First-principles data

* AsSe2 in C2/m: r²SCAN+rVV10 (remark: has imaginary modes; without LO-TO splitting) top zone-centre optical mode 281 cm-1
* Mn3In2F8 in C2/m: r²SCAN+U+rVV10 (remark: without LO-TO splitting) top zone-centre optical mode 398 cm-1
* double perovskite La2MgIrO6: r2SCAN (remark: without LO-TO splitting) top zone-centre optical mode 699 cm-1
* VW3Se8 in P-6m2: r²SCAN+rVV10 (remark: without LO-TO splitting) top zone-centre optical mode 361 cm-1
* Zr5TaSi4 in P4/m: r2SCAN (remark: without LO-TO splitting) top zone-centre optical mode 419 cm-1
* Hf6Rh7Ga16 in Fm-3m: r2SCAN (remark: has imaginary modes; without LO-TO splitting) top zone-centre optical mode 259 cm-1
* SrYF5 in C2/c: r2SCAN (remark: without LO-TO splitting) top zone-centre optical mode 466 cm-1
* NaFe2(HPO4)(PO4) in P-1: r²SCAN+U (remark: without LO-TO splitting) top zone-centre optical mode 2975 cm-1
* CaY2HfO6 in R3: r2SCAN (remark: without LO-TO splitting) top zone-centre optical mode 644 cm-1
* Ag2TiO3 in C2/c: r2SCAN (remark: has imaginary modes; without LO-TO splitting) top zone-centre optical mode 724 cm-1
* Ca2In2O5 in Pnma: r2SCAN (remark: without LO-TO splitting) top zone-centre optical mode 644 cm-1
* Tl3InF6 in Fm-3m: r2SCAN (remark: has imaginary modes; without LO-TO splitting) top zone-centre optical mode 515 cm-1
* thiospinel NiCo2S4: r2SCAN (remark: without LO-TO splitting) top zone-centre optical mode 415 cm-1 [experiment: NiCo2S4 (Fd-3m): highest zone-centre phonon = 373 cm⁻¹ (nanostructure, Raman in argon)]
* Ca2InRuO6 in P21/c: r2SCAN (remark: without LO-TO splitting) top zone-centre optical mode 731 cm-1
* YBiMg2O6 in R3: r2SCAN (remark: without LO-TO splitting) top zone-centre optical mode 621 cm-1
* NiRh2F12 in P-1: r²SCAN+U+rVV10 (remark: without LO-TO splitting) top zone-centre optical mode 716 cm-1
* K2C3O3N3H in Cmcm: r2SCAN (remark: without LO-TO splitting) top zone-centre optical mode 3355 cm-1
* Ba2Cu2FeO6 in R-3m: r²SCAN+U (remark: has imaginary modes; without LO-TO splitting) top zone-centre optical mode 651 cm-1
* DyNiSb in F-43m: r2SCAN (remark: without LO-TO splitting) top zone-centre optical mode 174 cm-1
* FrTa(AsO4)2 in C2/m: r2SCAN (remark: has imaginary modes; without LO-TO splitting) top zone-centre optical mode 1014 cm-1
* MgCr2Sb2(PO4)4 in P-1: r²SCAN+U (remark: without LO-TO splitting) top zone-centre optical mode 1249 cm-1
* BaGa2Te4 in Cccm: r²SCAN+rVV10 (remark: without LO-TO splitting) top zone-centre optical mode 237 cm-1
* ZnCrP2O7 in P-1: r²SCAN+U (remark: without LO-TO splitting) top zone-centre optical mode 1177 cm-1
* Ca12Al14O33 in I-4: r2SCAN (remark: without LO-TO splitting) top zone-centre optical mode 933 cm-1
* rock-salt RbH in Fm-3m: r²SCAN+rVV10 (remark: without LO-TO splitting) top zone-centre optical mode 469 cm-1
* Pd(SeO3)2 in P21/c: r2SCAN (remark: without LO-TO splitting) top zone-centre optical mode 805 cm-1
* Ca2CoTiO6 in P21/c: r²SCAN+U (remark: without LO-TO splitting) top zone-centre optical mode 778 cm-1
* RbMgRhF6 in Imma: r2SCAN (remark: has imaginary modes; without LO-TO splitting) top zone-centre optical mode 589 cm-1
* InGaAlSb3 in Imm2: r²SCAN+rVV10 (remark: without LO-TO splitting) top zone-centre optical mode 324 cm-1
* Na3La2(BO3)3 in Amm2: r2SCAN (remark: without LO-TO splitting) top zone-centre optical mode 1312 cm-1
* NiHfTeO6 in P-31c: r²SCAN+U (remark: without LO-TO splitting) top zone-centre optical mode 689 cm-1
* MgScInS4 in Imma: r2SCAN (remark: without LO-TO splitting) top zone-centre optical mode 378 cm-1